Calculated properties

Within r2SCAN, SnAl3ZnP5 (P1) is found to have a volume per atom of 21.3 Å3/atom.

Within r2SCAN, Ba2Ca(O2)3 (C2/c) is found to have a volume per atom of 15.2 Å3/atom.

Within r2SCAN, BaSi4O9 (Pbcm) is found to have a volume per atom of 14.8 Å3/atom.

Within HSE06, Be2Sr2O3Te (R32) is found to have a volume per atom of 18.8 Å3/atom.

KHTe2O6F2 (P1) was studied in r2SCAN+rVV10, where its volume per atom equals 15.3 Å3/atom.

Pd3Zr20Ge9 (P6_3/mcm) was studied in r2SCAN, where its volume per atom equals 19.9 Å3/atom.

Experiment gives GaS (P63/mmc) a volume of 21.57 Å³/atom (diffraction). beta-GaS (P63/mmc) was studied in r2SCAN, where its volume per atom equals 22.6 Å3/atom.

RuCu7Bi7NaO8Se8 (Pm) was studied in r2SCAN, where its volume per atom equals 17.8 Å3/atom.

Within HSE06+D3, Li2SiTeSe2 (Cmc2_1) is found to have a volume per atom of 23.3 Å3/atom.

Within r2SCAN+rVV10, Ba4AsTe2Br (I4/mmm) is found to have a volume per atom of 40.8 Å3/atom.

Sb2SeO14S2 (R-3) was studied in r2SCAN+rVV10, where its volume per atom equals 11.5 Å3/atom.

In5Rh4Li (P4/m) was studied in r2SCAN+rVV10, where its volume per atom equals 16.8 Å3/atom.

Within r2SCAN, ordered Mg0.25Cd0.25Zn0.5BeTe2 (P-4) is found to have a volume per atom of 26.7 Å3/atom.

Within r2SCAN, Sc2InHf2N3 (P63/mmc) is found to have a volume per atom of 14.0 Å3/atom.

Within r2SCAN, Ir2MnW (P4/mmm) is found to have a volume per atom of 14.3 Å3/atom.

CoNdSi2 (Cmcm) was studied in r2SCAN, where its volume per atom equals 17.1 Å3/atom.